Calculated properties

At the optB88-vdW level, L11 PtCu (ε$_{biax}$ = +4.5% in the (11$\bar{2}$0) plane) shows a volume of 15.1 A^3/atom.
According to GFN1-xTB (tight binding), ordered Si$_{0.25}$Ge$_{0.75}$ (R3m, No. 160) (ε$_{biax}$ = -3% in the (0001) plane) has a volume of 22.8 A^3/atom.
At the optPBE-vdW level, La$_{2}$CuZn (R3m, No. 160) shows a volume of 26.6 A^3/atom.
At the vdW-DF3-opt1 level, CaZnO$_{2}$ (Cmcm, No. 63) shows a volume of 12.2 A^3/atom.
According to HSE, B$_{2}$NP (P$\bar{4}$m2, No. 115) has a volume of 8.6 A^3/atom.
According to LDA, Sn2PbSiO8 (Cmmm) has a volume of 11.0 A^3/atom.
At the HSE level, Ca$_{2}$MgNAs (P4/mmm, No. 123) shows a volume of 19.2 A^3/atom.
Experimentally, Mn3ZnN (Pm-3m) has a volume of 11.88 Å³/atom (diffraction). According to r²SCAN, antiperovskite Mn$_{3}$ZnN (Pm$\bar{3}$m, No. 221) has a volume of 12.4 A^3/atom.
At the GGA-PBEsol level, In7P4Sb3 (R3m) shows a volume of 29.2 A^3/atom.
At the HSE level, ZrGaAl2 (I4/mmm) (at 5 GPa) shows a volume of 16.8 A^3/atom.
According to mBEEF, ordered Ga$_{0.6}$Al$_{0.4}$N (I$\bar{4}$m2, No. 119) (at p = 6 GPa) has a volume of 10.6 A^3/atom.
According to HISS, La6As3P (Cm) (+1% uniaxial strain along [100]) has a volume of 33.7 A^3/atom.
At the LDA level, GaSi$_{2}$HS (P3m1, No. 156) shows a volume of 18.5 A^3/atom.
When AlCl3 (C2/m) is measured, the volume is 22.09 Å³/atom (diffraction). According to r²SCAN, AlCl3 (R-3c, #167) has a volume of 20.4 A^3/atom.
According to MS-B86bl, CoV (Pm-3m) has a volume of 12.1 A^3/atom.
In the lab, InSb (F-43m) shows a volume of 33.85 Å³/atom (diffraction). According to HSE, zinc-blende InSb (F-43m) has a volume of 35.1 A^3/atom.
According to r²SCAN, Mn$_{2}$Co$_{3}$Al (Cmmm, No. 65) (ε$_{biax}$ = +1.5% in the (100) plane) has a volume of 11.6 A^3/atom.
According to HSE, CrAg$_{5}$ (Cmmm, No. 65) has a volume of 17.7 A^3/atom.
According to r²SCAN, CaAl$_{2}$Ge$_{2}$O$_{8}$ (P$\bar{3}$, No. 147) has a volume of 13.7 A^3/atom.
Experiment gives Ga2Se3 (Cc) a volume of 24.56 Å³/atom (diffraction). At the HSE level, Ga2Se3 (I41md) shows a volume of 28.5 A^3/atom.
Experimentally, SnBr4 (P21/c) has a volume of 38.96 Å³/atom (diffraction). According to PET-OMAD-S+D3(BJ) (machine-learned potential), SnBr$_{4}$ (P$\bar{4}$3m, No. 215) has a volume of 32.1 A^3/atom.
Measurements on SrZn5 (Pnma) find a volume of 19.59 Å³/atom (diffraction). According to LDA, SrZn5 (P6/mmm) has a volume of 17.0 A^3/atom.
According to GGA-PBEsol, Sn7C (Pmm2) has a volume of 29.1 A^3/atom.
According to PET-MAD-S 1.6 (machine-learned potential), Pb$_{4}$SnS$_{4}$Se (R$\bar{3}$m, No. 166) (ε$_{biax}$ = -1% in the (0001) plane) has a volume of 26.7 A^3/atom.